Computed values

At the HSE06 level, Ir1 La1 Zn1 in P31m shows a density of states within about 0.4 eV of the Fermi level of 0.384 states/eV per atom.
At the LDA level, Al3 Ir1 Y2 in P6$_{3}$/mmc shows a density of states within about 0.4 eV of the Fermi level of 0.623 states/eV per atom.
At the SOGGA level, neutral V$_{\mathrm{Ba}}$ (6-fold site) in Ag2 Ba4 Mg1 in P6$_{3}$/mmc (42-atom cell) shows a density of states within about 0.4 eV of the Fermi level of 1.028 states/eV per atom.
According to HSE06, CrPt2Al in P4/mmm has a density of states within about 0.4 eV of the Fermi level of 0.336 states/eV per atom, a spin polarisation near the Fermi level of 35.47 %, a shear modulus (Hill average) of 80.74 GPa, a Young's modulus (Hill average) of 212.4 GPa, an elastic constant C11 of 284.6 GPa and an elastic constant C12 of 130.9 GPa.
At the r2SCAN level, Ta substituting for Zr (13-fold site) in ScZr2Fe in P4mm (1 in 16) shows a density of states within about 0.4 eV of the Fermi level of 0.825 states/eV per atom.
At the SOGGA level, neutral V$_{\mathrm{C}}$ (next to 4 Si) in C3 Mo1 Si2 in P6$_{3}$mc (48-atom cell) shows a density of states within about 0.4 eV of the Fermi level of 0.327 states/eV per atom.
At the LDA level, Pt$_{\mathrm{Ir}}$ in Ir1 Ni1 Ta1 Zn1 in I-4m2 (1 in 8) shows a density of states within about 0.4 eV of the Fermi level of 0.629 states/eV per atom.
According to HSE06, Al$_{\mathrm{Ga}}$ in Ag1 Ga1 Pd1 Pt1 in P4mm (1 in 8) has a density of states within about 0.4 eV of the Fermi level of 0.207 states/eV per atom.
At the optPBE-vdW level, ZrSiC2 in Cm shows a density of states within about 0.4 eV of the Fermi level of 0.099 states/eV per atom.
According to r2SCAN, Cu3Au-type MnPt$_{3}$ has a density of states within about 0.4 eV of the Fermi level of 0.676 states/eV per atom, a spin polarisation near the Fermi level of 15.00 %, a largest spin moment on one atom of 4.130 μB and an orbital moment of the most magnetic element of 0.008 μB. Measurements on MnPt3 (Pm-3m) find an ordered moment of 3.6 μB (for Mn, 77 K, neutron diffraction with magnetization).
At the PBEsol level, Cl substituting for N in Zr2InN in P63/mmc (1 in 8) shows a density of states within about 0.4 eV of the Fermi level of 0.431 states/eV per atom.
According to MS-PBEl, Co3 Ti7 in P6$_{3}$mc has a density of states within about 0.4 eV of the Fermi level of 1.194 states/eV per atom.
According to PBEsol, Ca substituting for In in phi-AgIn2 in I4/mcm (1 in 16) has a density of states within about 0.4 eV of the Fermi level of 0.380 states/eV per atom.
According to SOGGA, Ga$_{\mathrm{Co}}$ in Al1 Co1 Si1 in F-43m (1 in 8) has a density of states within about 0.4 eV of the Fermi level of 0.535 states/eV per atom.
According to HISS, Cl$_{\mathrm{B}}$ in B1 Cr2 in I4/mcm (1 in 8) has a density of states within about 0.4 eV of the Fermi level of 0.442 states/eV per atom.
According to PBEsol, Sb$_{\mathrm{Pb}}$ in Cs1 K1 Mg1 Pb1 in Pm (1 in 12) has a density of states within about 0.4 eV of the Fermi level of 0.233 states/eV per atom.
At the MGGAC level, B1 Co6 Ge1 Si1 in P-6 shows a density of states within about 0.4 eV of the Fermi level of 0.652 states/eV per atom, a spin polarisation near the Fermi level of -64.34 % and a largest spin moment on one atom of 1.350 μB.
According to r2SCAN, a neutral Hf-on-Ta antisite in a sheet of Hf2TaSe6 (36-atom cell) has a density of states within about 0.4 eV of the Fermi level of 0.328 states/eV per atom.
According to r2SCAN, Al$_{\mathrm{Ga}}$ in Fe3 Ga1 Ta2 in P6$_{3}$/mmc (1 in 6) has a density of states within about 0.4 eV of the Fermi level of 0.672 states/eV per atom, a spin polarisation near the Fermi level of 46.63 %, a net spin moment of the cell of 30.71 μB and a largest spin moment on one atom of 2.074 μB.
At the r2SCAN level, neutral Ni$_{\mathrm{Zn}}$ in ordered Mg$_{0.5}$Zn$_{0.5}$Ni$_{2}$ in F-43m (24-atom cell) shows a density of states within about 0.4 eV of the Fermi level of 0.985 states/eV per atom.
At the rMS-RPBEl level, Si$_{\mathrm{Al}}$ in Al1 C2 Nb4 P1 in P-6m2 (1 in 4) shows a density of states within about 0.4 eV of the Fermi level of 0.371 states/eV per atom.
According to r2SCAN-L, neutral V$_{\mathrm{La}}$ in La2 Ni1 Pd4 Sb3 in P-4m2 (30-atom cell) has a density of states within about 0.4 eV of the Fermi level of 0.785 states/eV per atom.
According to BEEF-vdW, Fe3 La1 O9 Sr2 in P-3m1 has a density of states within about 0.4 eV of the Fermi level of 0.347 states/eV per atom, a spin polarisation near the Fermi level of -44.81 % and a largest spin moment on one atom of 2.906 μB. In the lab, Fe3 La1 O9 Sr2 (phase not stated) shows an ordered moment of 2.8 μB (for Fe, Fe5+ site, charge-ordered state, approximate, neutron diffraction).
According to PBEsol, Cl substituting for S in a sheet of Cu2VS4 (1 in 16) has a density of states within about 0.4 eV of the Fermi level of 0.594 states/eV per atom, a spin polarisation near the Fermi level of -5.94 %, a net spin moment of the cell of 1.335 μB and a largest spin moment on one atom of 0.082 μB.
At the HISS level, Mn$_{\mathrm{Au}}$ in Au2 Nb1 in P6/mmm (1 in 18) shows a density of states within about 0.4 eV of the Fermi level of 0.266 states/eV per atom, a spin polarisation near the Fermi level of -14.31 % and a largest spin moment on one atom of 4.428 μB.
At the r2SCAN+rVV10 level, neutral V$_{\mathrm{Se}}$ (site 3 of 3) in La8 P3 Se5 in R-3m (32-atom cell) shows a density of states within about 0.4 eV of the Fermi level of 0.488 states/eV per atom.
According to r2SCAN+SOC, Ca1 Ir1 Pt1 Si2 in Cmme has a density of states within about 0.4 eV of the Fermi level of 0.348 states/eV per atom.
At the optB88-vdW level, neutral V$_{\mathrm{In}}$ in Ca1 In1 Zn1 in Pnma (24-atom cell) shows a density of states within about 0.4 eV of the Fermi level of 0.477 states/eV per atom.
At the PBEsol level, neutral In$_{\mathrm{i}}$ in In1 Ir4 Se8 in I-4m2 (26-atom cell) shows a density of states within about 0.4 eV of the Fermi level of 0.164 states/eV per atom.
At the r2SCAN+SOC level, ZrPtPdIn in F-43m shows a density of states within about 0.4 eV of the Fermi level of 0.540 states/eV per atom.
At the HSE06 level, Ca$_{\mathrm{Y}}$ in Ga2 Y1 Zn6 in P4/mmm (1 in 4) shows a density of states within about 0.4 eV of the Fermi level of 0.205 states/eV per atom.
According to PBEsol, Pt substituting for Co (site 1 of 2) in Fe5Co3B8 in Cm (1 in 6) has a density of states within about 0.4 eV of the Fermi level of 0.717 states/eV per atom, a spin polarisation near the Fermi level of -54.62 %, a net spin moment of the cell of 9.614 μB and a largest spin moment on one atom of 1.281 μB.